First-principles data

According to transition-state theory on ωB97M-V//r2SCAN+rVV10, AsH3 adsorbed on amorphous Al$_{2}$O$_{3}$ with 7.2 OH/nm² (10 Pa gas pressure, 1.11 nm² cell) (remark: not checked against measurements; one patch of a glass that a learned potential made; the slab has a lower form) has a log10 of the equilibrium fractional coverage by the intact molecule at 250 °C, ignoring reactions of -7.8.

At the transition-state theory on rev-vdW-DF2//r2SCAN+rVV10 level, tetrakis(dimethylamido)hafnium adsorbed on a full inhibitor layer of acetylacetone (enol) (bound by Hacac → C5H7O2* + ½ H2; 3.3 per nm²) on bare Mo(110) (1.54 nm² cell) (remark: not checked against measurements; with estimated vibrations) shows a log10 k$_{des}$ (k$_{des}$ in s⁻¹) for desorption of the intact molecule at 150 °C of 12.9.

According to ωB97M-V//r2SCAN+rVV10, the reaction O-H* + Hf(NEtMe)4 → O-Hf(NEtMe)3* + HNEtMe (Hf(NEtMe)4 = tetrakis(ethylmethylamido)hafnium) at a full inhibitor layer of acetylacetone (enol) (bound by Hacac + OH* → C5H7O2* + H2O; 3.3 per nm²), less one molecule per cell, on amorphous HfO2 with 6.7 OH per nm² (1.19 nm² cell) (remark: not checked against measurements; one patch of a glass that a learned potential made) has a TS energy relative to separated reactants of 0.27 eV, a shift of the transition-state energy by the inhibitor, inhibited less uninhibited surface, each at its best site of 2.52 eV, a ΔE, separated reactants → adsorbed products of 0.25 eV and a ΔE$_{rxn}$ (separated reactants → separated products) of 0.88 eV.

At the r²SCAN level, an O atom (bonded to 2 In, 1 Ga and 1 Zn; 3.62 Å from the defect) at interstitial H (charge -1; as a hydroxyl; nearest metals Zn at 2.5 Å, Ga at 2.5 Å, In at 2.8 Å, Zn at 2.8 Å and In at 3.0 Å) in amorphous mixed oxide of indium, gallium and zinc in the atomic proportions 2:2:1 (remark: such values missed their lab check; a learned potential made the glass; metals trap two of the electrons, and in HSE06 such forms are almost never as stable as charge +1) shows a ¹⁷O quadrupole coupling C_Q (eQV_zz/h) of 5.73 MHz and an EFG asymmetry parameter η of 0.62.

According to LC-ωPBE-D3(BJ)/SMD//B3LYP-D4, NH$_{3}$-assisted hydrolysis of the Si–N bond in the silicon nitride cluster model Si(OH)$_{3}$-N(SiH$_{3}$)$_{2}$ in aqueous solution (3 extra explicit H2O, [etchant] = 1 M, associative pathway) (remark: this method missed its lab check; the change with temperature is unreliable; ωB97M-V's Si-N barriers are far below those from measured etch rates) has a log₁₀(k$_{TST}$/s⁻¹) per bond (80 °C, [etchant] = 1 M) of 0.5.

At the transition-state theory on HSE06-D3(BJ)//r2SCAN+rVV10 level, the reaction O-H* + HfCpCl3 → O-HfCl3* + CpH (HfCpCl3 = trichloro(cyclopentadienyl)hafnium) at a full inhibitor layer of bis(dimethylamino)dimethylsilane (bound by SiMe2(NMe2)2 + H* → SiC4H12N* + C2H7N; 2.1 per nm²) on amorphous SiO$_{2}$ with 4.1 OH/nm² (10 Pa gas pressure, 1.45 nm² cell) (remark: not checked against measurements; an unconfirmed saddle; one patch of a glass that a learned potential made; the separated products may be too high; the slab has a lower form; with estimated vibrations) shows a log10 of the site-normalised net rate (s⁻¹) at 150 °C, parallel reactions not considered of -19.0, a log10 of the site-normalised net rate (s⁻¹) at 250 °C, parallel reactions not considered of -15.9 and a log10 of the site-normalised net rate (s⁻¹) at 350 °C, parallel reactions not considered of -13.7.

According to r2SCAN+rVV10 with PBEsol's Born charges and ε∞, SrHfO$_{3}$ perovskite with 2 Y on Sr sites and 1 strontium vacancy per 8 f.u. (minimum-energy configuration among those sampled, fully optimized, Pm symmetry, a ≤ b ≤ c in pseudocubic notation, monodomain, clamped-cell response at 0 K) (remark: not checked against measurements) has a large-signal ε$_{r}$ (E ∥ a, ±1 MV/cm) of 26.2, a dielectric polarisation induced along a by a 1 MV cm⁻¹ field in the lower-permittivity sense of 2.22 μC cm⁻², an energy storage density (ESD) at 1 MV/cm in the stiffer of the ±a directions of 1.11 J/cm³, an a-axis polarisation induced by a field of 1 MV/cm in the more polarisable sense of 2.24 μC cm⁻² and an ESD at 1 MV/cm along a (softer bias polarity) of 1.11 J/cm³.

At the r²SCAN level, an extra Co atom in borosilicate glass with four B to 15 Si (charge -1, mean over cells' lowest sites) (remark: this method missed its lab check; the glass is a bond-switching model) shows a minimum interatomic distance to Co of 1.98 Å.

At the r2SCAN+rVV10//rev-vdW-DF2 level, the reaction Ru(chd)* → Ru(cyclo[CH2CHCHCHCHCH])* + H* on Ru(10-11) (chd: 1,3-cyclohexadiene) (remark: the same calculation in rev-vdW-DF2 missed its lab check; the barrier may be too low, as DFT didn't follow the whole path) shows an energy barrier for the surface reaction from the adsorbed initial state of 0.66 eV.

According to HSE, a zinc interstitial (Zn$_{i}$) in Ge (minimum-energy configuration at every charge state) has a formation energy change ΔE$_{form}$ at the VBM for defect charge +1 and a -1.5% hydrostatic change in cell volume of 121 meV, a formation energy change ΔE$_{form}$ at the VBM for defect charge +1 and a +1.5% hydrostatic change in cell volume of -117 meV, a change in defect formation energy at -2% biaxial strain in the (001) plane for charge state +1, with the Fermi level at the VBM of 298 meV, a change in defect formation energy at +2% biaxial strain in the (001) plane for charge state +1, with the Fermi level at the VBM of -38 meV, a change in defect formation energy at -1% strain under uniaxial stress along [110], charge state +1, Fermi level at the VBM of 116 meV and a change in defect formation energy at +1% strain under uniaxial stress along [110], charge state +1, Fermi level at the VBM of -10 meV.

At the r2SCAN ΔSCF on r2SCAN+rVV10 geometries level, a surface O atom (bonded to H and Ga, and to Hf of the adsorbate; accepting an H bond from O; 0.7 Å below the adsorbate-free surface's top heavy atom) beside the adsorbed product of the step O-H* + Hf(NMe2)4 → O-Hf(NMe2)3* + HNMe2 on hydroxylated β-Ga2O3(010), with 5.8 terminal OH and 5.8 bridging OH per nm² (coverage 0.73 per nm²) (remark: its lab check passed, but had no case like this; the product may have lower forms) shows a binding energy E$_{b}$ of the oxygen 1s level with respect to the vacuum level of the surface without adsorbates (calibrated to one measured line) of 536.37 eV, an O 1s CLS relative to the substrate component of 0.63 eV, an initial-state contribution to the O 1s core-level shift relative to the substrate peak of -0.01 eV and an O 1s XPS shift due to final-state effects, measured from the substrate's own peak of 0.64 eV.

At the r2SCAN-D4//ωB97X-D3(BJ) level, neutral loss of SiH$_{3}$ on electron ionization of gas-phase La(SiH$_{3}$)$_{3}$ (giving rearranged La(SiH$_{3}$)$_{2}$⁺ + 2e⁻) (remark: not checked against measurements) shows a thermochemical threshold at 0 K of 7.46 eV.

At the HSE06 on r2SCAN geometries level, an O atom (of a hydroxyl; neighbours In at 2.13 Å (which has 5 O), In at 2.21 Å (5 O), In at 2.47 Å (6 O); H at 1.006 Å; 1.01 Å from the defect) at an O vacancy holding two H (charge +2; as one H on metal and a hydroxyl; the missing O was bonded to 3 In; nearest metals In at 2.0 Å, In at 2.3 Å, In at 2.6 Å, In at 2.9 Å and In at 3.3 Å) in amorphous mixed oxide of indium, gallium and zinc in the atomic proportions 5:1:6 (remark: such values missed their lab check; a learned potential made the glass; the sign means little, as η is near 1) shows a ¹⁷O quadrupole coupling C_Q (eQV_zz/h) of -3.77 MHz and an EFG asymmetry parameter η of 1.

According to r2SCAN+rVV10, a C atom (bonded to 3 H and C; one of 3 alike) of intact adsorbed GaEt3 on TiN(111) covered by 2/3 ML O + 1/3 ML OH, both on the N sites that continue the bulk lattice (at a coverage of 1.08/nm²) (remark: an idealized termination) has a r(C-H) of 1.09 Å, an internuclear distance of the carbon-carbon bond of 1.54 Å and a vertical position with respect to the top non-H surface atom prior to adsorption of 2.9 Å.

According to PBE0-D3(BJ), the gas-phase reaction ZnCl(SMe) → ZnCl + SMe has an initial-state Zn-S bond length for the ligand that is lost of 2.133 Å, a total Mayer-Wiberg bond order to the leaving ligand of 0.63, a k$_{rel}$ (relaxed force constant) of the bond undergoing dissociation of 227 N/m, a sum of Bader atomic charges over the leaving ligand in the reactant of -0.38 e and a vertical electronic dissociation energy (unrelaxed fragments) of 323 kJ mol⁻¹.

At the r²SCAN level, a Ga atom (bonded to 4 O; 3.52 Å from the defect) at interstitial H (charge -1; as a hydroxyl; nearest metals Zn at 2.3 Å, Zn at 2.5 Å, In at 2.6 Å, In at 2.6 Å and Ga at 3.0 Å) in amorphous InGaZnO4 (cooled at 3 K/ps) (remark: not checked against measurements; a learned potential made the glass; it may ionize in a larger cell; metals trap two of the electrons, and in HSE06 such forms are almost never as stable as charge +1; without the cell's charged background, about 0.2 eV higher per unit of positive charge; with the core hole its sign may differ) shows a Ga 1s binding energy shift without final-state effects, relative to the Ga average in the defect-free film of -0.05 eV and an initial-state contribution to the Ga 1s binding energy shift, referenced to the same atom with no defect present of -0.05 eV.

At the r2SCAN+rVV10//rev-vdW-DF2 level, O* on Al-terminated Al$_{3}$Ti(110) (* = surface-bound atom) (remark: the same calculation in rev-vdW-DF2 missed its lab check) shows an E$_{form}$ using H$_{2}$O gas and H$_{2}$ gas as references of -1.88 eV.

According to r²SCAN, HfRhSn in P-62c has a length of lattice vector a of 7.329 Å and a unit-cell edge length c of 7.217 Å. As measured, it has a = 7.32, c = 7.148 Å (single crystal, single-crystal X-ray diffraction).

At the r²SCAN level, wurtzite GaN alloyed with Lu at 33.3% of the cation sites ((0001) film, biaxial strain ε = -2%, one Ga$_{32}$Lu$_{16}$N$_{48}$ quasirandom cell, no domain walls) (remark: not checked against measurements) shows a piezoelectric coefficient e$_{33}$ of 1.08 C/m2, a piezoelectric coefficient e$_{31}$ of -0.59 C/m2, a piezoelectric coefficient e$_{15}$ of -0.41 C/m2 and an effective piezoelectric stress coefficient e$_{31}$,f of a clamped film of -1.09 C/m2.

At the RPBE-D3//r2SCAN+rVV10 level, SiH2Cl2 adsorbed on fluorinated rutile SnO2(110), with 4.7 terminal F and 4.7 bridging F per nm² (coverage 0.78 per nm², reacted: split into SiF2Cl2 (with F2 from the surface, unbound) and H2 (unbound), 2 Si-H bonds opened and 1 H-H bond formed) (remark: not checked against measurements; electrons probably enter the slab's conduction band, so it's sensitive to the cell and method; depends on the slab's thickness; other products may be lower) shows a reactive adsorption energy relative to the gas-phase molecule (negative = exothermic) of -2.28 eV.

At the r2SCAN on HSE06 geometries level, O on As's site in zinc-blende GaAs in F-43m (charge 0, spin 1/2, about C3v symmetry, nucleus: As with 4 Ga at 2.45 to 2.46 Å, 6.21 Å from the atom with the most spin, mean of 3 alike) (remark: this charge is never the stable one) shows a quadrupole coupling constant e²qQ/h of ⁷⁵As of -1.64 MHz and a net spin within the atom's Voronoi cell of 0.018 electrons.

At the r²SCAN level, an O atom (bonded to 2 In and 1 Ga; to 3 In and 1 Ga without the defect; 1.81 Å from the defect) at interstitial H (charge +1; as a hydroxyl; nearest metals Ga at 2.4 Å, In at 2.4 Å, Ga at 2.6 Å, Ga at 2.6 Å and In at 2.8 Å) in amorphous In-Ga oxide (In:Ga = 2:1) (remark: such values missed their lab check; a learned potential made the glass; includes a lasting rearrangement of the glass) shows a ¹⁷O quadrupole coupling C_Q (eQV_zz/h) of -3.21 MHz and an EFG asymmetry parameter η of 0.55.

At the r²SCAN level, an H atom (neighbours Zn at 1.65 Å (which has 3 O), In at 2.16 Å (4 O); nearest O at 2.81 and 2.87 Å) at an O vacancy holding one H (charge 0; as H on metal; the missing O was bonded to 1 In, 1 Ga and 1 Zn; nearest metals Zn at 1.9 Å, In at 2.2 Å, Ga at 2.9 Å, Zn at 3.3 Å and Zn at 3.7 Å) in amorphous mixed oxide of indium, gallium and zinc in the atomic proportions 1:3:2 (remark: a learned potential made the glass; this form is never the stable one in HSE06) shows a s contribution to the local spin moment in the PAW sphere of 0.025 electrons.

At the r²SCAN level, Mo migration by the interstitial mechanism in NiSi in Pnma (axes b < a < c) shows a Bader atomic charge of molybdenum in the transition-state configuration of 0.46 e, a magnetic moment of Mo at the transition state of 0.0 Bohr magnetons, a transition-state relaxation volume of 23.3 Å^3, a minimum Mo-Ni distance at the transition state of 2.39 Å and a minimum Mo-Si distance at the transition state of 2.39 Å.